At the RPBE level, KSi2P3 in C2/c shows a lattice constant a of 10.312 Å, a lattice constant b of 10.312 Å, a lattice constant c of 21.776 Å and a cell angle β of 96.81 degrees.
According to DFT (LDA), cubic Nb3Sn has a lattice constant a of 5.221 Å. In experiments on it, a = 5.282 Å (diffraction).
At the vdW-DF3-opt2 level, Magnéli phase V4O7 shows a lattice constant a of 5.505 Å, a lattice constant b of 6.756 Å, a lattice constant c of 6.999 Å, a cell angle α of 64.42 degrees, a cell angle β of 70.68 degrees and a cell angle γ of 75.20 degrees. In the lab, V4O7 (P-1) shows a = 5.504 Å (four-circle X-ray diffraction, on the paper's own axes).
According to DFT-PBEsol, Heusler Pd2MnSn has a lattice constant a of 6.320 Å. As measured, it has a = 6.38 Å (L21, 298 K).
According to vdW-DF-cx, L12 Zr3Al has a lattice constant a of 4.338 Å. Measurements on it find a = 4.372 Å (Cu3Au type).
According to DFT-PBE, monoclinic MoO2 has a lattice constant a of 5.586 Å, a lattice constant b of 4.897 Å, a lattice constant c of 5.671 Å and a cell angle β of 120.21 degrees. In experiments on it, a = 5.611, b = 4.856, c = 5.628 Å (monoclinic, on the paper's own axes).
According to DFT-PBEsol, half-Heusler LaPdBi has a lattice constant a of 6.843 Å. Experimentally, it has a = 6.82 Å.
At the DFT-PBEsol level, rock-salt SrO in Fm-3m shows a lattice constant a of 5.122 Å. As measured, it has a = 5.15 Å (rock salt).
According to revTPSS, ScAu2 in I4/mmm has a lattice constant a of 3.507 Å and a lattice constant c of 8.740 Å. When it is measured, a = 3.508, c = 8.725 Å (MoSi2 type).
According to DFT (LDA), D019 YAl3 has a lattice constant a of 6.150 Å and a lattice constant c of 4.557 Å. Measurements on YAl3 (P63/mmc) find a = 6.276, c = 4.582 Å.
At the DFT-PBE level, CrB-type NiB shows a lattice constant a of 2.947 Å and a lattice constant b of 7.363 Å. Experiment gives NiB (Cmcm) a = 2.93 Å (oC8, on the paper's own axes).
At the DFT-r2SCAN level, CsCl-type NiAl shows a lattice constant a of 2.863 Å. Experiment gives it a = 2.887 Å (B2).
According to DFT-HSE06, Si2ON2 in Cmc2_1 has a lattice constant a of 8.888 Å, a lattice constant b of 5.507 Å and a lattice constant c of 4.858 Å. Experimentally, it has a = 8.891, b = 5.478, c = 4.83 Å (diffraction, on the paper's own axes).
At the DFT-r2SCAN level, Re2Al in I4/mmm shows a lattice constant a of 2.984 Å and a lattice constant c of 9.564 Å. In the lab, it shows a = 2.98, c = 9.58 Å (powder).
At the OFR2 level, B1 NbC shows a lattice constant a of 4.476 Å. When NbC (Fm-3m) is measured, a = 4.469 Å (B1 (NaCl), MC_x).
At the HSE06+D3 level, Ga4SnSe7 in Pc (remark: D3 may have made this false) shows a lattice constant a of 7.539 Å, a lattice constant b of 6.586 Å, a lattice constant c of 12.907 Å and a cell angle β of 106.53 degrees. In the lab, Ga4SnSe7 (Pc) shows a = 7.577, b = 6.666, c = 13.023 Å (293 K, X-ray diffraction, on the paper's own axes).